We ran PBEsol on trigonal Sn3N4 in P31c, #159 and found that its ΔHf is 0.2 eV atom⁻¹.

In experiments on unstrained SnZnCu2Se4 (I-4), the highest zone-centre phonon is 236 cm⁻¹ (powder, Raman). We ran PBE on tetragonal SnZnCu2Se4 in I-42m, #121 ((100) biaxial strain, ε = +1%) (remark: without LO-TO splitting) and found that its ω_max(Γ) is 211 cm-1.

We ran rev-vdW-DF2 on trigonal Pb2K2PSb in P3m1, #156 and found that its wavenumber of the lowest-lying optical phonon at the Brillouin zone centre (negative if imaginary) is 30.52 cm-1.

In experiments on HfGeO4 (I41/a), the bulk modulus is 242 GPa. We ran PBE on orthorhombic HfGeO4 in Cmmm, #65 and found that its B0 is 208 GPa.

As measured, Sb (R-3m) has a = 4.31, c = 11.25 Å (rhombohedral). We ran PBE on rhombohedral Sb in R-3m (remark: doubtful) and found that its c is 11.54 Å.

When orthorhombic Ru3VZr2Si3 in Amm2, #38 ((001) biaxial strain, ε = +2%) is calculated with rSCAN, the theoretical band gap Eg is 0.0 eV.

We ran PBE on hexagonal NiMg2 ((11-20) biaxial strain, ε = +1.2%) and found that its (11-20) out-of-plane strain is -0.790 %.

We ran PET-OMat-S (machine-learned potential) on BaMnSn2 in I4/mmm (remark: without LO-TO splitting) and found that its ω_max(Γ) is 208 cm-1.

We ran r2SCAN on trigonal Al2V3Ti3C4 in P3m1, #156 and found that its average volume per atom is 12 A^3/atom.

When tetragonal Ba5Cl2Br8 in P4/n, #85 is calculated with PBEsol, the B0 is 25 GPa.

When trigonal SnPbAu2O4 in P-3m1, #164 (at a pressure of 10 GPa) is calculated with MACE-MPA-0 (machine-learned potential), the average volume per atom is 16 A^3/atom.

We ran r2SCAN on GeSiCSn in P3m1 and found that its average volume per atom is 18 A^3/atom.

When cassiterite (SnO2) ((001) biaxial strain, ε = +1.2%) is calculated with PET-OMat-S+D3(BJ) (machine-learned potential), the strain-induced change in total energy is 3.050 meV per atom and the half-trace of the in-plane stress tensor (compression negative) is 3.214 GPa.

We ran r2SCAN on tetragonal BeCd2SSe2 in I-4m2, #119 and found that its average volume per atom is 23 A^3/atom.

When trigonal FeMnNa14O9 in P3, #143 is calculated with r2SCAN, the maximum spin magnetic moment on a single atom is 4.390 μ_B.

When rhombohedral Mg2SSe in R3m, #160 is calculated with PBE, the density is 2.660 g cm⁻³ and the mean NN distance is 2.498 Å.

When cubic WS3 in Pm-3m, #221 ((001) biaxial strain, ε = +1.5%) is calculated with optB88-vdW, the half-trace of the in-plane stress tensor (compression negative) is 3.120 GPa.

We ran PBE on orthorhombic Be3SbBi in Pmm2, #25 and found that its density is 5.967 g cm⁻³, its mean NN distance is 2.507 Å, its lattice constant a is 4.038 Å, its b is 4.061 Å, its c is 6.072 Å and its average Sb-site bond length (6 nearest neighbors) is 2.509 Å.

We ran optB88-vdW on monoclinic Sn3TiS4Te4 in C2/m, #12 and found that its ΔHf is -0.5 eV atom⁻¹.

When tetragonal Au3Ag2Pt in P4mm, #99 is calculated with PBEsol (remark: doubtful: it includes the strain energy of another functional's geometry), the ΔHf is 0.0 eV atom⁻¹.

When WAl2 in Fm-3m is calculated with PBEsol, the D(E) averaged from about 0.2 eV below to about 0.2 eV above EF is 1.140 states/eV per atom and the avg. Fermi velocity vF is 3.805 10⁵ m/s.

We ran revTPSS on orthorhombic MoW2Se9 in Cmmm, #65 and found that its D(E) averaged from about 0.4 eV below to about 0.4 eV above EF is 0.759 states/eV per atom.

We ran rSCAN on monoclinic NbTaLi2O6 in C2, #5 (remark: doubtful) and found that its harmonic average of the effective mass of holes over crystal directions is 1.465 m₀.

When cubic Ga2CoLi in Fm-3m, #225 is calculated with PBEsol, the density is 6.911 g cm⁻³, the mean NN distance is 2.521 Å, the lattice constant a is 5.822 Å and the average Co-site bond length (8 nearest neighbors) is 2.521 Å.

We ran HSE06@PBE on cubic BiAlPb2O6 in Fm-3m, #225 (at a pressure of 8 GPa) and found that its theoretical smallest valence-to-conduction band gap at the same k-point is 2.219 eV.

When rhombohedral Cu3Ni in R-3m, #166 is calculated with PBEsol, the ΔHf is 0.0 eV atom⁻¹.

When Si (Fd-3m) is measured, the bulk modulus is 99 GPa (experimental reference value). We ran GFN1-xTB (tight binding) on β-tin Si in I41/amd, #141 and found that its B0 is 120 GPa.

Experiment gives PbF2 (cubic, Fm-3m) at ambient pressure a static permittivity of 29.3. We ran PBEsol on cubic PbF2 (at a pressure of 2.5 GPa) and found that its static dielectric constant is 21.

In the lab, unstrained BN (zincblende, F-43m) shows a band gap of 6.2 eV (298 K). We ran PBE+D4 on cubic BN in F-43m, #216 (uniaxial [111] strain of -3%) and found that its theoretical band gap Eg is 4.3 eV.

We ran MACE-MPA-0 (machine-learned potential) on trigonal Co2Ir in P-3m1, #164 (remark: not the ground state) and found that its B0 is 258 GPa.

When AlCu in P4/mmm is calculated with LDA, the B0 is 133 GPa.

When hexagonal HfTiSi in P63/mmc, #194 (+2.4% biaxial strain in (0001), no Poisson relaxation) is calculated with PBEsol, the strain-induced change in total energy is 20.81 meV per atom and the half-trace of the in-plane stress tensor (compression negative) is 8.021 GPa.